Computed values

r2SCAN run on InPSZn (R3m) (remark: without LO-TO splitting) finished: highest phonon wavenumber at q = 0 (without LO–TO splitting) = 345 cm-1
r2SCAN run on WC-type NV (P6̄m2) finished: atomic volume = 8 A^3/atom; vs experimental value: NV (Fm-3m): volume 8.79 Å³/atom (diffraction)
LDA run on NaRhSe2 (R-3m) finished: C13 = 40.54 GPa, C33 = 64.76 GPa, C44 = 25.23 GPa, Poisson's ratio (Hill) = 0.293, vL (polycrystal) = 4.102 km s⁻¹, isotropic aggregate VS = 2.221 km s⁻¹
SOGGA run on LiBa2NbO6 (Fm-3m) finished: isotropic shear modulus μ (Hill approximation) = 32.49 GPa, Hill-averaged Young's modulus = 86.89 GPa, C11 = 125.8 GPa, C12 = 70.38 GPa, C44 = 36.13 GPa, Poisson's ratio (Hill) = 0.337
HSE12s run on Ga₂Hf₆Ni (P6̄2m) finished: atomic volume = 19 A^3/atom
HSE06 run on As₃Ge₂HgMgP (P1) finished: atomic volume = 24 A^3/atom
PET-OMAD-S (machine-learned potential) run on Cu₂HgSe₃SnTe (Cm) finished: isotropic shear modulus μ (Hill approximation) = 18.50 GPa, Hill-averaged Young's modulus = 50.05 GPa, Poisson's ratio (Hill) = 0.352, vL (polycrystal) = 3.501 km s⁻¹, isotropic aggregate VS = 1.671 km s⁻¹, θD from the mean sound velocity = 190.3 K
PBEsol run on FeIr₄ (R3̄m) finished: atomic volume = 14 A^3/atom